HSEsol run on MgO [Pm-3n], (001) surface, 3.8 Å film finished: calculated electronic band gap = 0.7 eV; vs lab value: bulk MgO (rock-salt, Fm-3m): band gap = 7.8 eV (approximate)
WC run on Cs2BrCl [Fm-3m] finished: reciprocal of the direction-averaged inverse hole effective mass = 1.149 m_0
DFT-PBE run on tetragonal dimanganese arsenide [No. 129] (remark: doubtful) finished: formation energy from the elements = -0.1 eV atom⁻¹
DFT-PBEsol run on Ga3P2As [Cmc21] finished: calculated min. direct gap = 1.011 eV
DFT-PBE run on Cd2SSe [R-3m], neutral S vacancy, 28-atom cell finished: average displacement of first-nearest-neighbor atoms away from the defect site = 0.229 angstrom, max. displacement of host atoms = 0.244 angstrom
PBE+D3(BJ) run on Ag₈S₃O [No. 216] finished: conduction-band effective mass = 0.39 m_0
vdW-DF-cx run on vulcanite (copper(II) telluride) [No. 59], two-dimensional (2D) nanosheet, 2 layers finished: DOS near EF (about ±0.2 eV) = 0.336 states/eV per atom
DFT-r2SCAN run on Ga₂PSb [No. 160], Cd replacing Ga (next to 1 P and 3 Sb), 7.14% Cd finished: DOS near EF (about ±0.4 eV) = 0.128 states/eV per atom
r2SCAN+rVV10 run on Ba₂AlTaO₆ (barium aluminum tantalate) [No. 123] finished: calculated width of the largest electronic gap close to EF = 1.241 eV, calculated occupied-unoccupied gap = 1.241 eV
DFT-r2SCAN run on Pd₂Si (palladium silicide) [No. 62], neutral Si vacancy, 24-atom cell, Pd-rich finished: formation energy = -0.1 eV
PBE+D3(BJ) run on YTaBr₇Cl [No. 1] finished: calculated electronic band gap = 1.5 eV
PET-OMAD-S (machine-learned potential) run on Ta-Ti compound Ta₃Ti [No. 225], neutral H interstitial, 32-atom cell, Ti-rich finished: formation energy = -0.5 eV
DFT-PBE run on titanium hafnium niobium carbide TiHf₂NbC₄ [No. 12], (010)-oriented surface, 7.9 Å film (remark: doubtful: it includes the strain energy of another functional's geometry) finished: surface energy per unit area = 3.5 J/m²
PBE0@PBE run on magnesium zinc oxide MgZnO₂ [No. 141], (001)-oriented surface, 8.5 Å film finished: calculated min. direct gap = 5.107 eV; vs lab value: MgZnO2 (alloy, P63mc): band gap = 4.5 eV (film)
DFT-PBEsol run on SnSi2 [P3m1], (11-20) surface, 6.2 Å film, hydrogen-capped finished: γ (relative to bulk and molecular H₂) = 0.178 J/m²
DFT-PBEsol run on GeSiC2 [P3m1], neutral Si-on-Ge antisite (site 1 of 2), under -1% of biaxial strain in the (0001) plane, 32-atom cell, from the pure elements finished: formation energy = -1.4 eV
DFT (LDA) run on FeNiB2 [P21/m] finished: DOS near EF (about ±0.2 eV) = 0.399 states/eV per atom
DFT-PBEsol run on hafnium zirconium nitride HfZr₂N₃ [No. 164] finished: a = 3.204 angstrom, c-axis length = 7.863 angstrom
DFT-PBEsol run on Y₄ClF₃, two-dimensional (2D) nanosheet (remark: doubtful) finished: DOS near EF (about ±0.4 eV) = 0.821 states/eV per atom
SevenNet-l3i5 (machine-learned potential) run on GaAlNP [No. 156], neutral native N interstitial, 36-atom cell, from the pure elements finished: formation energy = -0.7 eV
PBE+D3(BJ) run on In2SeS [R3m], sheet, 2 layers finished: energy of cleavage = 0.3 J/m²
rev-vdW-DF2 run on hafnium zirconium selenide HfZrSe₄ [No. 166], (112̄0)-oriented surface, 5.0 Å film (remark: doubtful: it includes the strain energy of another functional's geometry) finished: surface energy per unit area = 0.1 J/m²
RPBE run on SnSi₂Ge₃ (100) surface [No. 119], 8.1 Å film, hydrogen-capped finished: electron affinity χ = 3.3 eV
DFT-r2SCAN run on titanium niobium carbide Ti₃NbC₂ [No. 44] finished: a = 6.105 angstrom, cell length b = 6.130 angstrom, c-axis length = 8.658 angstrom
HSE06@PBE run on Hf2GeSiO8 [C2], Ta substituting for Hf (site 2 of 2), 1 in 4 finished: calculated width of the largest electronic gap close to EF = 4.051 eV, calculated occupied-unoccupied gap = 1.850 eV, net magnetic moment of the simulation cell (spin only) = 1 μB, maximum site-projected spin moment = 0.706 μB
DFT-PBEsol run on HfTiO₄ (hafnium titanate) [No. 119], neutral O vacancy (next to 1 Hf and 2 Ti), 30-atom cell finished: average displacement of first-nearest-neighbor atoms away from the defect site = 0.174 angstrom, max. displacement of host atoms = 0.198 angstrom
DFT-PBE run on calcium zirconium niobium oxide CaZrNb₂O₈ [No. 5], neutral Nb vacancy (site 1 of 2), 24-atom cell (remark: doubtful) finished: maximum site-projected spin moment = 0.945 μB
PBE+D3(BJ) run on Ga₅AlP₃As₃ [No. 25], neutral Ga-on-P antisite defect (site 1 of 3), 24-atom cell (remark: doubtful) finished: net magnetic moment of the simulation cell (spin only) = 0.469 μB, maximum site-projected spin moment = 0.182 μB
DFT-r2SCAN run on W, (110) film, about 13 Å thick, with Ag for the outermost W finished: DOS near EF (about ±0.2 eV) = 0.596 states/eV per atom
revPBE run on Ga2PAs, (100) film, about 8 Å thick ({11-20} on the underlying hexagonal axes) finished: VBM depth below vacuum = 5.3 eV
TPSS run on cobalt nickel silicide Co₄NiSi₁₀ [No. 166] (remark: doubtful: it includes the strain energy of another functional's geometry) finished: formation energy from the elements = -0.5 eV atom⁻¹
HSE03 run on cubic BAs [F-43m], (110) surface, 11.8 Å film finished: calculated min. direct gap = 1.806 eV; vs lab value: bulk BAs (zinc blende, F-43m): smallest direct gap = 4.12 eV (300 K, spectroscopic ellipsometry)